Calculated properties

PBE predicts that Al2SbP (space group R-3m) has a N(E) within ~0.2 eV of EF of 0.381 states/eV per atom and an average Fermi velocity of 8.608 10⁵ m/s.

LDA predicts that CoAl (space group Pm-3m) (on the lattice of IrAl) has a N(E) within ~0.2 eV of EF of 0.727 states/eV per atom, an average Fermi velocity of 2.639 10⁵ m/s and a maximum site-projected spin moment of 0.000 μB.

PW91 predicts that rock-salt scandium monosulphide (2 GPa) has a N(E) within ~0.2 eV of EF of 0.528 states/eV per atom, an average Fermi velocity of 7.269 10⁵ m/s, an orientationally averaged unscreened plasma frequency of 6.615 eV and a ρ × λ (directional average) of 8.625 10⁻¹⁶ Ω m².

PBE predicts that rhombohedral HfTaVC2 (space group R3m) (using the TiTaVC2 cell parameters) has a N(E) within ~0.2 eV of EF of 0.365 states/eV per atom.

PBEsol predicts that hexagonal BaAlGa (space group P-6m2) has a N(E) within ~0.2 eV of EF of 0.706 states/eV per atom, an average Fermi velocity of 2.875 10⁵ m/s, a Hill-averaged shear modulus GH of 25.72 GPa, a Young's modulus E in the Hill approximation of 63.49 GPa, a C11 of 82.87 GPa and a C12 of 32.63 GPa.

LDA predicts that hexagonal TiWRuC (space group P6_3mc) has a N(E) within ~0.2 eV of EF of 0.624 states/eV per atom.

PBEsol predicts that rock-salt tantalum(IV) carbide (space group Fm-3m) (+0.5% (001) biaxial strain) has a N(E) within ~0.2 eV of EF of 0.316 states/eV per atom, an average Fermi velocity of 9.531 10⁵ m/s, an orientationally averaged unscreened plasma frequency of 8.258 eV, a ħω_p,ab of 8.266 eV, an ωp ∥ c of 8.242 eV and a ρ × λ (directional average) of 6.954 10⁻¹⁶ Ω m². In experiments on unstrained TaC (Fm-3m), the plasma energy is 7.9 eV (fit to optical phase data).

PBE gives cubic NiWMoAl (space group F-43m) a N(E) within ~0.2 eV of EF of 0.828 states/eV per atom and an average Fermi velocity of 3.087 10⁵ m/s.

LDA gives tetragonal lanthanum carbide (space group I4/mmm) (+2.4% (001) biaxial strain) a N(E) within ~0.2 eV of EF of 0.341 states/eV per atom, an average Fermi velocity of 7.302 10⁵ m/s, an energy difference ΔE with respect to the unstrained lattice of 11.56 meV per atom and an average of the two in-plane principal stresses (tension taken as positive) of 5.247 GPa.

PBEsol gives TiNbCu2 (space group Pmmm) (on the lattice of TiMoCu2) a N(E) within ~0.2 eV of EF of 0.843 states/eV per atom, an average Fermi velocity of 4.197 10⁵ m/s, an orientationally averaged unscreened plasma frequency of 6.572 eV and a ρ × λ (directional average) of 6.445 10⁻¹⁶ Ω m².

PBEsol predicts that Rb (space group Im-3m) has a N(E) within ~0.2 eV of EF of 0.887 states/eV per atom, an average Fermi velocity of 7.353 10⁵ m/s, a Hill-averaged shear modulus GH of 0.93 GPa, a Young's modulus E in the Hill approximation of 2.53 GPa, a C11 of 3.33 GPa and a C12 of 2.80 GPa. Experimentally, Rb (Im-3m) has a shear modulus of 0.91 GPa (bcc), a Young's modulus of 2.4 GPa (bcc, 298 K), a C11 of 2.96 GPa (single crystal, 298 K) and a C12 of 2.44 GPa (bcc).

LDA predicts that tetragonal PtCd (space group P4/mmm) has a N(E) within ~0.2 eV of EF of 0.256 states/eV per atom and an average Fermi velocity of 10.82 10⁵ m/s.